crystal, space group, case, method, result, measured
SrMg2Sb2, P-3m1, -, r²SCAN, atomic volume 30 Å^3/atom, volume 29.96 Å³/atom (diffraction)
wurtzite BP, -, +1.6% isotropic strain within the (11-20) plane, GGA-PBE, calculated electronic band gap 1.0 eV, unstrained BP (F-43m): band gap 2.1 eV (indirect)
Ti3SiRu4, Im-3m, -, GGA-PBEsol, heat of formation -0.8 eV/atom, -
ε-TiH2, I4/mmm, at 3 GPa, r2SCAN+rVV10, atomic volume 7 Å^3/atom, TiH2 (I4/mmm) at ambient pressure: volume 7.25 Å³/atom (diffraction)